Calculated properties

r2SCAN predicts that Br6HgKLa (P312, No. 149) (at 1 gigapascals) has a cell volume per atom of 35.5 Å³/atom. EAM (force field) predicts that Al2NiPt (Fm-3m, No. 225) has a cell volume per atom of 13.8 Å³/atom. rev-vdW-DF2 predicts that AlAs5Ga2In2 (R3m, No. 160) has a cell volume per atom of 25.6 Å³/atom. PBEsol gives SrNi2Al9 (P6/mmm) a cell volume per atom of 17.4 Å³/atom. HSE06 gives In2Ga4NP4As (P1) (-0.5% biaxial strain in the (100) plane) a cell volume per atom of 20.4 Å³/atom. PBEsol gives Cs2F6Pb (P-3m1, No. 164) (at 4.5 gigapascals) a cell volume per atom of 17.3 Å³/atom. EAM (force field) predicts that hcp Co (P63/mmc) has a cell volume per atom of 11.1 Å³/atom. When it is measured, the volume is 11.08 Å³/atom (diffraction). r2SCAN+D3(BJ)-ATM gives Bi4CdGa4Te (R3m, No. 160) a cell volume per atom of 32.2 Å³/atom. r2SCAN gives Ge2N2O (I4/mmm, No. 139) a cell volume per atom of 13.2 Å³/atom. Experimentally, Ge2N2O (Cmc21) has a volume of 13.68 Å³/atom (diffraction). HSE06 gives MgP2Rb4 (R-3m, No. 166) a cell volume per atom of 41.3 Å³/atom. BLYP+D3(BJ) predicts that Cd4Zn2Se5Te (Cm) has a cell volume per atom of 27.8 Å³/atom. PET-OMat-S (machine-learned potential) gives AsNi5Si (P4/mmm, No. 123) (+0.5% uniaxial deformation along [001]) a cell volume per atom of 11.9 Å³/atom.